Simulation summary

| crystal | symmetry | system | functional | remark | result | lab value |
|---|---|---|---|---|---|---|
| GaAl2As2Bi | P3m1 | - | PET-OMAD-S (machine-learned potential) | - | mean atomic volume 26 Å3/atom | - |
| InScO3 | P3m1 | - | DFT-LDA | - | calculated Eg 2.3 eV | - |
| HfV2TiSi8 | Cm | +1% biaxial strain in the (001) plane | DFT (PBEsol) | - | mean atomic volume 14 Å3/atom | - |
| zinc selenide | - | biaxial ε∥ = +3%, (111) plane | HSE06@PBE | - | calculated Eg 1.8 eV | unstrained ZnSe (cubic, F-43m): band gap = 2.67 eV (300 K) |
| cubic potassium hexabromostannate | Fm-3m | - | PET-OMAD-S (machine-learned potential) | - | formation energy per atom -1.3 eV atom⁻¹ | K2SnBr6 (P21/c): formation enthalpy = -1214 kJ/mol (at 298 K, by solution calorimetry) |
| Ge5Si | P-3m1 | biaxial ε∥ = -2%, (0001) plane | r2SCANh | - | calculated minimum direct energy gap 0.997 eV | - |
| In4AlSb5 | R3m | - | PET-OMAD-S (machine-learned potential) | - | mean atomic volume 33 Å3/atom | - |
| Ge4S5Te3 | Cm | - | DFT (PBEsol) | - | electronic DOS in a window of about ±0.4 eV centered on the Fermi energy 0.380 states/eV per atom | - |
| Hf3Zr2S5Te5 | P3m1 | biaxial ε∥ = +1.5%, (0001) plane | r2SCAN+D3(BJ) | - | E(ε) − E(0) 3.594 meV atom⁻¹; average in-plane stress (σxx + σyy)/2 (tensile > 0) 1.561 GPa | - |
| BaSrHgBi2 | P3m1 | - | DFT (PBEsol) | doubtful | electronic DOS in a window of about ±0.2 eV centered on the Fermi energy 0.170 states/eV per atom | - |
| InGaP2 | P3m1 | - | DFT (PBEsol) | - | D_calc 4.510 g/cm³; mean NN distance 2.406 angstrom; lattice constant a 3.986 angstrom; c-axis length 6.594 angstrom; P-site bond length averaged over the 4 nearest neighbours 2.454 angstrom | - |
| Al2CS | R3m | - | MACE-MPA-0 (machine-learned potential) | - | C44 39.20 GPa | - |
| cubic RbGeBr3 | Pm-3m | - | r2SCAN meta-GGA | without LO-TO splitting | highest phonon wavenumber at q = 0 (without LO–TO splitting) 84 1/cm | - |
| TaSSe | P63mc | at 1 GPa | r2SCAN meta-GGA | - | electronic DOS in a window of about ±0.2 eV centered on the Fermi energy 0.780 states/eV per atom | - |
| Cd4CI4 | I4/mmm | - | WC | doubtful: it includes the strain energy of another functional's geometry | formation energy per atom 0.1 eV atom⁻¹ | - |
| cotunnite strontium fluoride | - | sheared by +3.6% between the [001] and [010] axes | DFT (PBE) | - | E(ε) − E(0) 0.386 meV atom⁻¹; stress in shear 0.236 GPa | - |
| BaNiSTe | Pmm2 | - | SCAN | doubtful: the average over energy may be far from the value at the Fermi level itself, and can even change the other way | electronic DOS in a window of about ±0.2 eV centered on the Fermi energy 0.534 states/eV per atom | - |
| Bi2Se2Te | - | sheet | PET-OMAD-S (machine-learned potential) | - | mean 2D Young's modulus 38.47 N/m | - |
| MnFePtNi9 | P4mm | - | DFT (PBE) | - | mean atomic volume 12 Å3/atom | - |
| CoCd | P-6m2 | - | optB86b-vdW | - | magnetization M 0.7 μB/atom | - |
| TiRu3Al2 | P-3m1 | - | DFT (PBE) | - | (ρλ)_c 11.63 10⁻¹⁶ Ω m² | - |
| Ge3Si13 | Cm | biaxial ε∥ = +1.6%, (001) plane | GLLB-SC | - | CBM effective mass 0.28 mₑ | - |
| thallium iodide | - | sheet, isotropic in-plane strain of +1% | DFT (PBEsol) | without LO-TO splitting | highest phonon wavenumber at q = 0 (without LO–TO splitting) 92 1/cm | - |
| gold(III) oxide | Fdd2 | - | DFT (PBE) | - | mean atomic volume 14 Å3/atom | volume = 12.95 Å³/atom (diffraction) |